compound & space group & case & theory & mean atomic volume [Å³/atom] & experiment \\
\hline
AsBMo$_{2}$ & P$\bar{6}$m2 & - & r2SCAN & 13.5 & - \\
AlIn$_{2}$P$_{3}$ & Imm2 & - & LDA & 23.0 & - \\
PbPd$_{3}$ & Pm$\bar{3}$m & - & rev-vdW-DF2 & 17.4 & volume 16.16 Å³/atom (diffraction) \\
AgLaSb$_{2}$ & P4/nmm & under 4 GPa & LDA & 23.6 & - \\
I$_{4}$K$_{2}$Mg & I4/mmm & - & r2SCAN & 42.1 & - \\
hexagonal diamond Sn & P63/mmc & - & PET-OMAD-S (machine-learned potential) & 34.8 & Sn (I41/amd): volume 27.05 Å³/atom (diffraction) \\
B2 AgSc & - & - & PET-OMAD-S (machine-learned potential) & 19.3 & volume 19.86 Å³/atom (diffraction) \\
cesium hexachloroplumbate(IV) & Fm$\bar{3}$m & (001) plane strained biaxially by +1.2% & PET-MAD-S 1.6+D3(BJ) (machine-learned potential) & 31.6 & unstrained Cs2PbCl6 (Fm-3m): volume 31.38 Å³/atom (diffraction) \\